When unstrained CaCl2 (Pnnm) is measured, the band gap is 10.5 eV (single crystal, XPS and quantum yield).
Task: estimate the DFT-r2SCAN result for orthorhombic calcium chloride (Pnnm) (+1.2% equibiaxial strain in (010)) (remark: doubtful: the cell may not be fully relaxed).
Answer: computed direct gap Eg,dir 5.935 eV

Experimentally, unstrained SrTiO3 (I4/mcm) has a band gap of 3.2 eV (single crystal, 4.2 K, spectroscopic ellipsometry).
Q: What does PW91 give for tetragonal strontium titanate (I4/mcm) (-3.6% equibiaxial strain in (001))?
A: The computed band gap Eg is 2.2 eV.

Task: estimate the rSCAN result for a sheet of InI3.
Answer: ionization potential (IP) 6.7 eV

Task: estimate the DFT-PBE result for beta-Sn3N4 (P63/m).
Answer: volume per atom 17 Å³/atom